First-principles data

ordered Hf0.8Ti0.2Zn (P4/mmm, tetragonal) was studied in DFT (r2SCAN), where its volume equals 17.2 Å³ per atom.
ordered Rb1.5K0.5O3 (C2/c, monoclinic) was studied in DFT (r2SCAN), where its volume equals 19.4 Å³ per atom.
Within DFT (r2SCAN), Ni3RuIr3 (P6_3/m, hexagonal) is found to have a volume of 12.7 Å³ per atom.
Rb6InP3S14 (C2/c, monoclinic) was studied in r²SCAN+rVV10, where its volume equals 27.6 Å³ per atom. As measured, it has a volume of 28.03 Å³/atom (293 K, diffraction).
LaAuSb (P6_3/mmc, hexagonal) was studied in r²SCAN+rVV10, where its volume equals 26.6 Å³ per atom. In the lab, it shows a volume of 26.13 Å³/atom (295 K, diffraction).
Within r²SCAN+U, Tb3Fe5O12 (Ia-3d) is found to have a volume of 12.0 Å³ per atom. Experimentally, Tb3Fe5O12 (Ia-3d) has a volume of 12.02 Å³/atom (diffraction).
Within DFT (r2SCAN), Ti2Zn2In (Cmmm, orthorhombic) is found to have a volume of 16.5 Å³ per atom.
Within DFT (r2SCAN), Na2Tm2US6 (C2/m) is found to have a volume of 24.5 Å³ per atom.
TaW3 (Cm) was studied in DFT (r2SCAN), where its volume equals 16.3 Å³ per atom.
CaMgVF6 (P-31c, trigonal) was studied in r²SCAN+U, where its volume equals 13.0 Å³ per atom.
C17H14N2O2 (P-1, triclinic) was studied in r²SCAN+rVV10, where its volume equals 9.2 Å³ per atom.
Within r²SCAN+rVV10, C6H6O6U (Pnnm, orthorhombic) is found to have a volume of 11.2 Å³ per atom. In the lab, C6H6O6U (Pnnm) shows a volume of 12.02 Å³/atom (300 K, diffraction).
Ag2PuS3 (Immm, orthorhombic) was studied in DFT (r2SCAN), where its volume equals 20.8 Å³ per atom.
Within DFT (r2SCAN), TiVMo (Imma) is found to have a volume of 15.7 Å³ per atom.
HoPt2Si (Pnma) was studied in DFT (r2SCAN), where its volume equals 17.2 Å³ per atom.
Within DFT (r2SCAN), PbGaPuO5 (C2/c) is found to have a volume of 15.3 Å³ per atom.
Within DFT (r2SCAN), La2Pd4Ga3Sb (P-4m2, tetragonal) is found to have a volume of 20.5 Å³ per atom.
CaIr2Al2 (P4/mbm, tetragonal) was studied in DFT (r2SCAN), where its volume equals 16.0 Å³ per atom.
C5H3AgO3 (P2_1/c, monoclinic) was studied in r²SCAN+rVV10, where its volume equals 10.3 Å³ per atom. When it is measured, the volume is 10.87 Å³/atom (293 K, diffraction).
CsZnUS3 (Cmcm, orthorhombic) was studied in r²SCAN+rVV10, where its volume equals 28.1 Å³ per atom.
Within DFT (r2SCAN), LaIn5Al (P4/mmm, tetragonal) is found to have a volume of 26.3 Å³ per atom.
CsGdCu2P2 (P-3m1, trigonal) was studied in DFT (r2SCAN), where its volume equals 22.1 Å³ per atom.
Within DFT (r2SCAN), Zr4CoAu (P4/mcc, tetragonal) is found to have a volume of 19.8 Å³ per atom.
C32H24N2O2 (P-1, triclinic) was studied in r²SCAN+rVV10, where its volume equals 9.1 Å³ per atom.